Compound & Symmetry & System & Method & Remark & Result & experiment \\
\hline
CdF$_7$FeNa$_2$ & Imma, No. 74 & - & DFT (r2SCAN) & - & total magnetic moment per atom 0.00 μB/atom & - \\
Hf$_4$Se$_{10}$Zr & - & isolated sheet, biaxial in-plane strain ε = +1.2% & DFT (PBEsol) & - & electron affinity 5.06 eV & - \\
corundum-type In$_2$O$_3$ & R$\bar{3}$c, No. 167 & - & DFT (PBEsol) & - & formation enthalpy -1.66 eV per atom & formation enthalpy = -925.92 kJ/mol, or -1.9193 eV/atom (α, 298 K) \\
CGe$_2$Si$_3$ & P3m1, No. 156 & ε$_{biax}$ = -4.5% in the (0001) plane, all other strains zero & SevenNet-0 (machine-learned potential) & - & strain energy 40.74 meV per atom; mean in-plane stress σ$_∥$ (positive = tensile) -9.046 GPa & - \\
NaRbSe & F$\bar{4}$3m, No. 216 & - & HSE06@PBE & - & calculated bandgap 2.63 eV & - \\
Nb6InPb & Pm-3 & -3% biaxial strain in the (001) plane & PET-OMAD-S (machine-learned potential) & - & strain energy 26.05 meV per atom; mean in-plane stress σ$_∥$ (positive = tensile) -8.071 GPa & - \\
rock-salt AlP & - & - & optB88-vdW & - & D(E) averaged from about 0.2 eV below to about 0.2 eV above E$_F$ 0.344 states/eV per atom; Fermi velocity averaged over the Fermi surface 6.278 10⁵ m/s & - \\
MoO$_9$Re$_2$ & P4/mmm, No. 123 & -3% [110] uniaxial strain & DFT (r2SCAN) & - & volume per atom 13.3 A^3/atom & - \\
HfTiSi2 & P21/m & -1.2% biaxial strain in the (001) plane & DFT (r2SCAN) & - & volume per atom 15.7 A^3/atom & - \\
GeSe$_3$Sn$_2$ & P$\bar{3}$m1, No. 164 & ε$_{biax}$ = +3% in the (10$\bar{1}$0) plane, all other strains zero & DFT (PBEsol) & - & average nearest-neighbour interatomic distance 2.918 Å; shortest center-to-vertex distance in the Ge coordination polyhedron 2.846 Å; distance from Ge to its farthest first-shell neighbor 2.893 Å & - \\
B2 GaNi & Pm$\bar{3}$m, No. 221 & - & DFT (r2SCAN) & - & D(E) averaged from about 0.2 eV below to about 0.2 eV above E$_F$ 0.408 states/eV per atom; Fermi velocity averaged over the Fermi surface 7.323 10⁵ m/s; arithmetic mean of the Voigt and Reuss shear moduli 49.68 GPa; E$_{VRH}$ 136.2 GPa; elastic stiffness c11 198.7 GPa; elastic stiffness c12 163.6 GPa & - \\
Co$_6$NiPd & Pm, No. 6 & under biaxial strain of -4.5% in the (001) plane & PET-OMat-S (machine-learned potential) & - & volume per atom 10.5 A^3/atom & - \\
O$_8$PbSiTi$_2$ & P3m1, No. 156 & pressurized to 3 GPa & DFT (PBEsol) & doubtful & hole conductivity effective mass (directional harmonic mean) 2.547 m_e & - \\
CuPd$_5$Sn$_2$ & Pmm2, No. 25 & - & r2SCAN+rVV10 & - & calculated bandgap 0.00 eV & - \\
C$_2$SiTi & P6$_3$mc, No. 186 & - & DFT (PBEsol) & - & electron band mass 0.65 m_e & - \\
MgO$_4$Sn$_2$ & R3m, No. 160 & - & DFT (LDA) & - & density 5.756 g/cc; average nearest-neighbour interatomic distance 2.105 Å; cell parameter a 6.586 Å; unit-cell edge length c 15.01 Å; minimum distance from Sn to any other atom 2.120 Å & - \\
BaTe$_3$Ti & P6$_3$/mmc, No. 194 & under biaxial strain of -2% in the (0001) plane & PET-MAD-S 1.6 (machine-learned potential) & - & strain energy 6.498 meV per atom; mean in-plane stress σ$_∥$ (positive = tensile) -1.693 GPa & - \\
Mg$_4$S$_5$Se$_3$Zn$_4$ & R3m, No. 160 & - & mBJ & - & electron band mass 0.30 m_e & - \\
C$_4$TaTi$_6$V & Cm, No. 8 & pressurized to 9 GPa & DFT (PBE) & - & distance from Ti to its farthest first-shell neighbor 2.108 Å; ΔV/V -5.159 % & - \\
MoIn4 & Immm & - & DFT (PBEsol) & - & total magnetic moment per atom 0.23 μB/atom & - \\
Zn5Se3Te2 & Imm2 & - & PBE+D3(BJ) & - & hole conductivity effective mass (directional harmonic mean) 0.393 m_e & - \\
löllingite-type As$_2$Ru & - & +0.75% [010] uniaxial strain & DFT (PBE) & - & electron band mass 0.74 m_e & - \\
RbZn2BO3Br2 & R32 & - & DFT (r2SCAN) & - & volume per atom 23.5 A^3/atom & - \\
14H-SiC & P3m1 & - & non-SCC DFTB (tight binding) & - & volume per atom 10.5 A^3/atom & volume = 10.35 Å³/atom (diffraction) \\
AgAuCuBi & P3m1 & - & MACE-MPA-0 (machine-learned potential) & - & formation enthalpy 0.23 eV per atom & - \\
Au$_2$O$_4$PbSn & P$\bar{3}$m1, No. 164 & - & rSCAN & - & D(E) averaged from about 0.2 eV below to about 0.2 eV above E$_F$ 0.316 states/eV per atom & - \\
CoNiSi$_4$ & R$\bar{3}$m, No. 166 & +1.5% [0001] uniaxial strain & GFN1-xTB (tight binding) & - & strain energy 1.103 meV per atom; uniaxial stress σ (positive in tension) 1.603 GPa & - \\
MgMoO$_4$ & Cmcm, No. 63 & - & DFT (PBEsol) & - & formation enthalpy -2.37 eV per atom & MgMoO4 (C2/m): formation enthalpy = -335.5 kcal/mol (298 K) \\
LiO$_3$Ta & P2$_1$/c, No. 14 & - & DFT (PBEsol) & - & volume per atom 12.0 A^3/atom & LiO3Ta (R3c): volume = 10.57 Å³/atom (293 K, diffraction) \\
Ag5CuSn2 & Pm & +2% uniaxial strain along [010] & PET-OMat-S (machine-learned potential) & - & volume per atom 18.8 A^3/atom & - \\
NiPd & P$\bar{3}$m1, No. 164 & ε$_{biax}$ = -3% in the (0001) plane, all other strains zero & DFT (PBEsol) & - & total magnetic moment per atom 0.47 μB/atom & - \\
γ-AsLi$_3$O$_4$ & - & under biaxial strain of +1.5% in the (001) plane & DFT (PBE) & - & volume per atom 11.3 A^3/atom & - \\